Computed values

DD-RSH-CAM predicts that the neutral point defect Va_O (3-fold site) in monoclinic SrAlVO5 (C2/c, no. 15) (32 atoms per supercell) has a theoretical largest gap near E_F of 5.900 eV, a theoretical HOMO-LUMO gap of 5.900 eV, a total spin moment per cell of 2 Bohr magnetons and a max. atomic spin moment m_s of 0.811 Bohr magnetons.

DD-RSH-CAM gives orthorhombic TiGe3O8 (Pmmm, no. 47) a theoretical largest gap near E_F of 4.492 eV and a theoretical HOMO-LUMO gap of 4.492 eV.

r2SCANh predicts that a neutral Li interstitial in PbGe2Br6 (R-3m) (36-atom cell) (remark: doubtful: the cells may differ in a second way, such as a distortion that only some of them made, so their differences needn't come from the stated change) has a theoretical largest gap near E_F of 2.771 eV.

r2SCAN0 predicts that SrSnO3 (Imma) has a theoretical largest gap near E_F of 4.967 eV and a theoretical HOMO-LUMO gap of 4.967 eV. Measurements on SrSnO3 (Pnma) find a band gap of 3.9 eV (powder, 295 K, UV-Vis-NIR reflectance).

r2SCAN meta-GGA gives orthorhombic SnGe2SiO8 (Cmmm, no. 65) a theoretical largest gap near E_F of 2.493 eV and a theoretical HOMO-LUMO gap of 2.493 eV.

HSE06 hybrid DFT predicts that trigonal RaCd2P2 (P-3m1, no. 164) has a theoretical largest gap near E_F of 1.218 eV and a theoretical HOMO-LUMO gap of 1.218 eV.

BLYP gives rhombohedral LiLa2FeO6 (R-3, no. 148) (remark: not the ground state) a theoretical largest gap near E_F of 0.695 eV and a theoretical HOMO-LUMO gap of 0.695 eV.

HSE06 hybrid DFT predicts that Zn substituting for In in a sheet of In2Po5 (1 in 10) has a theoretical largest gap near E_F of 1.295 eV and a max. atomic spin moment m_s of 0.101 Bohr magnetons.

DD-RSH-CAM+SOC predicts that the point defect Hf_Ti (site 1 of 3) in orthorhombic Ti5Pt5Ge2Si3 (Imm2, no. 44) (x_Hf = 10%) has a theoretical largest gap near E_F of 1.407 eV and a theoretical HOMO-LUMO gap of 1.407 eV.

DD-RSH-CAM predicts that Hf substituting for In in InGaS3 (P61) (1 in 6) has a theoretical largest gap near E_F of 2.506 eV, a theoretical HOMO-LUMO gap of 0.843 eV, a total spin moment per cell of 1 Bohr magnetons and a max. atomic spin moment m_s of 0.277 Bohr magnetons. In experiments on undoped InGaS3 (P61), the band gap is 2.73 eV (imaging spectroscopic ellipsometry).

OFR2 predicts that the neutral point defect v_As (site 3 of 5) in triclinic In7GaP3As5 (P1, no. 1) (32 atoms per supercell) has a theoretical largest gap near E_F of 0.354 eV and a theoretical HOMO-LUMO gap of 0.000 eV.

DFT (PBEsol) predicts that the neutral point defect v_O (3-fold site) in monoclinic MgC2O4 (P21/c, no. 14) (28 atoms per supercell) has a theoretical largest gap near E_F of 1.998 eV and a theoretical HOMO-LUMO gap of 1.715 eV.

HSE12s predicts that inverse spinel NiFe2O4 (Imma, no. 74) has a theoretical largest gap near E_F of 3.257 eV, a theoretical HOMO-LUMO gap of 3.257 eV and a max. atomic spin moment m_s of 4.313 Bohr magnetons. When NiFe2O4 (Fd-3m) is measured, the ordered moment is 4.73 μB (for Fe, octahedral site, neutron diffraction).

r2SCAN+rVV10+SOC gives Sb substituting for As in Ga3AlP2As2 (Amm2) (1 in 8) a theoretical largest gap near E_F of 1.304 eV and a theoretical HOMO-LUMO gap of 1.304 eV.

HSE06 hybrid DFT gives the neutral point defect v_Zr (site 2 of 2) in a sheet of HfZr2S3Se3 (27 atoms per supercell) a theoretical largest gap near E_F of 2.192 eV and a theoretical HOMO-LUMO gap of 2.192 eV.

HISS gives orthorhombic CsMg2Zn2As3 (Pmmm, no. 47) a theoretical largest gap near E_F of 1.687 eV and a theoretical HOMO-LUMO gap of 1.687 eV.

HSE06@PBE gives the neutral point defect C_Sn in zinc-blende SnC (F-43m, no. 216) (32 atoms per supercell) a theoretical largest gap near E_F of 1.050 eV and a theoretical HOMO-LUMO gap of 1.050 eV.

PBE0 gives monoclinic Pb3SSe2 (P21/m, no. 11) a theoretical largest gap near E_F of 1.391 eV and a theoretical HOMO-LUMO gap of 1.391 eV.

AM05 gives Sn substituting for Sb in SrCa8Sb6 (R-3) (1 in 12) a theoretical largest gap near E_F of 0.351 eV and a theoretical HOMO-LUMO gap of 0.000 eV.

r2SCAN meta-GGA predicts that Sn substituting for Ti in rutile TiO2 (P42/mnm) (1 in 8) has a theoretical largest gap near E_F of 2.264 eV and a theoretical HOMO-LUMO gap of 2.264 eV. When undoped TiO2 (rutile, P42/mnm) is measured, the band gap is 3.0 eV (bulk).

N12-SX predicts that the neutral point defect v_Cl in a sheet of CoCl3 (32 atoms per supercell) (remark: doubtful: the run may have ended in a false, metastable or unconverged electronic or spin state) has a theoretical largest gap near E_F of 2.851 eV, a theoretical HOMO-LUMO gap of 2.851 eV and a max. atomic spin moment m_s of 1.304 Bohr magnetons.

r2SCAN meta-GGA gives tetragonal Cs3MnI5 (I4/mcm, no. 140) a theoretical largest gap near E_F of 3.217 eV and a theoretical HOMO-LUMO gap of 3.217 eV.

HSE06 hybrid DFT predicts that tetragonal Zn3P2 has a theoretical largest gap near E_F of 1.164 eV and a theoretical HOMO-LUMO gap of 1.164 eV. Experiment gives Zn3P2 (P42/nmc) a band gap of 1.5 eV (300 K, direct).

HSE06 hybrid DFT predicts that monoclinic Cd2HgSeTe2 (C2, no. 5) has a theoretical largest gap near E_F of 0.974 eV and a theoretical HOMO-LUMO gap of 0.974 eV.

DD-RSH-CAM gives monoclinic LiBaBO3 (P21/c, no. 14) a theoretical largest gap near E_F of 8.343 eV and a theoretical HOMO-LUMO gap of 8.343 eV.

vdW-DF2 gives the point defect Ru_Mo in tetragonal La2MoO6 (I41/acd, no. 142) (1 in every 4 substituted) a theoretical largest gap near E_F of 0.541 eV and a theoretical HOMO-LUMO gap of 0.541 eV. In experiments on La2MoO6 (I41/acd), the optical gap is 3.65 eV (at an unstated temperature, by reflection spectroscopy, on a powder).

HISS predicts that the point defect Ti_Zr (next to 6 S) in a sheet of Hf3Zr2S8Te2 (1 in every 4 substituted) has a theoretical largest gap near E_F of 0.496 eV and a theoretical HOMO-LUMO gap of 0.496 eV.

r2SCAN+rVV10 gives the point defect Se_O (next to 1 Ti) in layered perovskite Sr2TiO4 (x_Se = 12.5%) a theoretical largest gap near E_F of 2.271 eV and a theoretical HOMO-LUMO gap of 2.271 eV. In the lab, undoped Sr2TiO4 (I4/mmm) shows a band gap of 3.5 eV (powder, UV-Vis against BaSO4).

HSE06 hybrid DFT gives Pb substituting for Ag (site 1 of 3) in Ag2SnTe3 (Fdd2) (1 in 8) (remark: doubtful) a theoretical largest gap near E_F of 0.361 eV. In experiments on undoped Ag2SnTe3 (phase not stated), the band gap is 0.08 eV (thermal gap, transport).

HSE06 hybrid DFT gives TiMnIrGe (F-43m) a theoretical largest gap near E_F of 1.255 eV and a theoretical HOMO-LUMO gap of 1.255 eV.

HSE06 hybrid DFT gives the point defect Pb_In (site 3 of 4) in triclinic In4NP2As (P1, no. 1) (1 in every 16 substituted) (remark: doubtful: the moment doesn't fit the electron count, so bands are partly filled on this k-mesh) a theoretical largest gap near E_F of 0.731 eV, a theoretical HOMO-LUMO gap of 0.000 eV, a total spin moment per cell of 0.752 Bohr magnetons and a max. atomic spin moment m_s of 0.188 Bohr magnetons.

DFT (PBEsol) predicts that the neutral point defect v_Cl in a sheet of AlOCl (24 atoms per supercell) has a theoretical largest gap near E_F of 1.871 eV and a theoretical HOMO-LUMO gap of 1.135 eV.